Simulation summary

According to GGA-PBEsol, Mo1 Nb1 [Pm-3m] has a bulk modulus B of 234 GPa. In experiments on Al2 Ti1 (Cmmm), a = 3.959, b = 12.094 Å (diffraction, on the paper's own axes). In experiments on unstrained Al2 Ti1 (I41/amd), the density is 3.512 g/cm³ (X-ray density). At the GGA-PBEsol level, Al2 Ti1 [Cmmm] ((001) plane strained biaxially by +1.5%) shows a unit-cell edge length a of 3.961 Å, a lattice parameter b of 12.23 Å, a c-axis lattice parameter of 3.929 Å, a mass density of 3.552 g cm⁻³, a mean NN distance of 2.735 Å and a smallest first-neighbour distance of titanium of 2.735 Å. According to DFT-LDA, C3 Ge3 Pb4 Sn2 [P3m1] has a mean density of states in a window of roughly ±0.4 eV centred on EF of 0.314 states/eV per atom. According to r²SCAN+D3(BJ), Re1 S2 Se2 W1 [P-6m2] ((0001) plane strained biaxially by +1.5%) has a mean density of states in a window of roughly ±0.2 eV centred on EF of 0.562 states/eV per atom, a strain energy of 4.408 meV atom⁻¹ and an average in-plane stress (σxx + σyy)/2 (tensile > 0) of 2.200 GPa. According to revTPSS, Se5 Ta1 Te3 W3 [Pm] (remark: doubtful: the average over energy may be far from the value at the Fermi level itself, and can even change the other way) has a mean density of states in a window of roughly ±0.4 eV centred on EF of 0.294 states/eV per atom. At the GGA-PBEsol level, Al2 In1 O6 Sc1 [P-3m1] (at p = 6 GPa) shows a static dielectric constant of 12. According to GFN1-xTB (tight binding), Mo3 S5 Se3 W1 [P3m1] ((0001) plane strained biaxially by -0.8%) (remark: doubtful: it relaxed to a cell whose proportions differ from the given one's by over 8%) has a mean atomic volume of 18 Å^3/atom. At the rigid-ion Morse (force field) level, Sn3Si2GeO12 [P2] shows a lowest optical-branch frequency at the BZ center (negative for an imaginary mode) of 46.72 cm⁻¹. According to GFN1-xTB (tight binding), α-titanium (+5.4% shear deformation between [0001] and [1-100]) has a lowest optical-branch frequency at the BZ center (negative for an imaginary mode) of 147.4 cm⁻¹. According to DFT-LDA, selenium [C2/m] (at p = 1 GPa) has an average Fermi velocity of 5.717 10⁵ m/s. At the PET-OMAD-S (machine-learned potential) level, C1 Hf1 N4 Zr4 [Imm2] shows an arithmetic mean of the Voigt and Reuss shear moduli of 141.0 GPa, a Hill-averaged Young's modulus of 352.2 GPa, a Poisson's ratio (Hill) of 0.249, a polycrystalline longitudinal sound velocity of 7.026 km/s, a S-wave velocity of the polycrystalline material of 4.064 km/s and a θD from elastic constants of 588.4 K. According to HSE, Al1 B7 P8 [P-6m2] (at p = 6 GPa) has a calculated VBM–CBM gap of 0.0 eV. At the GGA-PBE level, Mg5 O6 Zn1 [C2/m] ((001) plane strained biaxially by -2%) shows a conduction-band effective mass of 0.33 m₀. According to GGA-PBEsol, Ca2MgOsO6 [Fm-3m] has a mean atomic volume of 12 Å^3/atom. According to GGA-PBE, MgZn2O3 [P63mc] (+1% biaxial strain in the (10-10) plane) has a c-axis lattice parameter of 15.89 Å, a mass density of 4.515 g cm⁻³, a mean NN distance of 2.003 Å, a smallest first-neighbour distance of magnesium of 1.988 Å, a first-shell Mg bond distance (max.) of 2.009 Å and an out-of-plane strain normal to (10-10) of -0.998 %. At the SevenNet-l3i5+D3(BJ) (machine-learned potential) level, I1 Mg2 Sb1 [R3m] shows a ΔHf of -0.6 eV per atom.